Calculated properties

Crystal	Space group	Case	Functional	Remark	Calculated band gap Eg [eV]	measured
Mg-La compound Mg3La	-	(0001)-oriented slab, roughly 8 Å in thickness, outermost La sites occupied by Ca	HSE06	-	0.00	-
In2Al2S3Se	-	2D slab	HSE06@PBE	-	2.98	-
Ta-W compound Ta4W5	P-3m1, No. 164	(10-10)-oriented surface, thickness t = 15.7 Å	HSE06	-	0.00	-
orthorhombic inverse perovskite Sr3SiO	-	-	PBE0-1/3	-	1.75	optical gap 0.84 eV (from a Tauc plot for a direct gap, at room temperature, by diffuse reflectance, on a pressed powder)
Fe2CoPt3	-	(010) film, about 11 Å thick ({110} on the underlying tetragonal axes), with Cu for the outermost Fe	HSE06	-	0.00	-
titanium zinc nitride (Ti3Zn2N)	P4132, No. 213	(001)-oriented surface, thickness t = 5.1 Å	HISS	-	0.00	-
Mn-Ir-Ni compound MnIr2Ni6	P-1, No. 2	(100)-oriented surface, thickness t = 8.6 Å	r²SCAN	not the ground state	0.00	-
Mg-Rh-Bi compound Mg6RhBi2	P-62m, No. 189	(10-10)-oriented surface, thickness t = 21.1 Å	optB88-vdW	-	0.00	-
lanthanum nickel aluminum germanide (La2NiAl4Ge2)	I4/mmm, No. 139	(100)-oriented surface, thickness t = 4.2 Å	HSE06	-	0.00	-
Pb4Cd2S3Se3	C2/m, No. 12	-	HSE06	-	0.96	-
Ni5AsTe2	I4/mmm	sheet, 1 layer	r²SCAN+D3(BJ)	-	0.00	-
In4Al2P3As3	R3, No. 146	-	PBE0	-	1.97	-
yttrium scandium aluminum nitride (Y2Sc2AlN5)	C2/m, No. 12	-	HSE06	-	1.27	-
Li4Ba2AsP3	Amm2, No. 38	-	HSE06	-	0.85	-
Au-In-Sn compound Au3In2Sn	P21/m, No. 11	(010)-oriented surface, thickness t = 5.8 Å	HSE03	-	0.00	-
scandium bismuth sulfide (Sc2BiS)	R-3m, No. 166	(11-20)-oriented surface, thickness t = 3.8 Å	HISS	-	0.00	-
barium strontium aluminum sulfide (BaSrAl4S8)	C222, No. 21	-	evGW0@r²SCAN	-	5.60	-
K2BaCd2Te4	C2/m	(010) surface, 4.6 Å film	HISS	-	2.84	-
Al2PAs	I-42d	(110) surface, 9.8 Å film	HISS	-	1.86	-
scandium copper germanide (ScCuGe)	P-62m, No. 189	(10-10)-oriented surface, thickness t = 11.1 Å	HSE06	-	0.00	-
Yb-Sn compound YbSn3	-	(111)-oriented slab, ca. 11 Å thick	HSE06	4f levels left out	0.00	-
Sc4CS3(100) surface	I4/mmm, No. 139	thickness t = 10.1 Å	HISS	-	0.00	-
Nb4Au	C2/m	(100) surface, 6.7 Å film	HSEsol	-	0.00	-
thallium mercury selenide (Tl2HgSe2)	Pbam, No. 55	-	HISS	-	1.18	-